DFT results

compound & space group & case & theory & bulk modulus B [GPa] & experiment \\
\hline
MoTi3B4 & No. 6 & - & DFT (r2SCAN) & 244 & - \\
Sn6Mn6Tm & No. 191 & - & DFT (r2SCAN) & 65 & - \\
ZrSi2-type HfSi2 & - & - & DFT (r2SCAN) & 136 & - \\
TiNiSi-type NiMnSi & - & - & DFT (r2SCAN) & 157 & - \\
Cs2GeCl6 & No. 225 & - & r²SCAN+rVV10 & 16 & - \\
GaCdAgTe3 & No. 8 & - & r²SCAN+rVV10 & 46 & - \\
Heusler Co2TiSn & Fm-3m & - & DFT (r2SCAN) & 172 & - \\
La2CaH8 & No. 71 & - & DFT (r2SCAN) & 66 & - \\
KCu4P2 & R-3m & no spin & DFT (r2SCAN) & 71 & - \\
BaCaNI & R-3m & - & r²SCAN+rVV10 & 48 & - \\
Mo2FeB2 & P4/mbm & - & DFT (r2SCAN) & 288 & - \\
Co3LaGeC & No. 191 & no spin & DFT (r2SCAN) & 182 & - \\
Al2MgSe2S2 & No. 166 & - & r²SCAN+rVV10 & 38 & - \\
stannite-type SnHgCu2Se4 & - & - & DFT (r2SCAN) & 60 & - \\
AsPO5 & No. 19 & - & DFT (r2SCAN) & 120 & - \\
Mn3Nb3C & No. 227 & - & DFT (PBEsol) & 251 & - \\
SrSi2 & No. 212 & - & DFT (r2SCAN) & 63 & bulk modulus = 50.3 GPa (SrSi2 type) \\
ZnMg3S4 & No. 31 & - & DFT (r2SCAN) & 64 & - \\
ZnPd5Mn2 & No. 55 & - & DFT (r2SCAN) & 156 & - \\
BiInTe2 & R-3m & - & r²SCAN+rVV10 & 37 & - \\
omega-Zr & No. 191 & no spin & DFT (r2SCAN) & 97 & Zr (P6/mmm): bulk modulus = 90 GPa (synchrotron X-ray diffraction) \\
wurtzite MgTe & - & - & r²SCAN+rVV10 & 38 & - \\
4H-ZnS & P63mc & - & DFT (r2SCAN) & 78 & ZnS (sphalerite, F-43m): bulk modulus = 77.1 GPa (298 K, adiabatic) \\
CaBa2Si4B2O14 & No. 121 & - & DFT (r2SCAN) & 94 & - \\